DFT results

We ran HSE06 on TeO2 (tellurium dioxide) (Ia-3) and found that its computed least direct gap is 2.58 eV and its computed band gap with spin-orbit coupling is 2.12 eV. When TeO2 (P43212) is measured, the band gap is 3.69 eV (powder, 295 K, diffuse reflectance). When TeO2 (alpha-TeO2 (paratellurite), P41212) is measured, the smallest direct gap is 3.79 eV (powder, diffuse reflectance spectroscopy). We ran HSE06 on O8 P2 Rb1 Ta1 (P-3) and found that its computed least direct gap is 5.42 eV.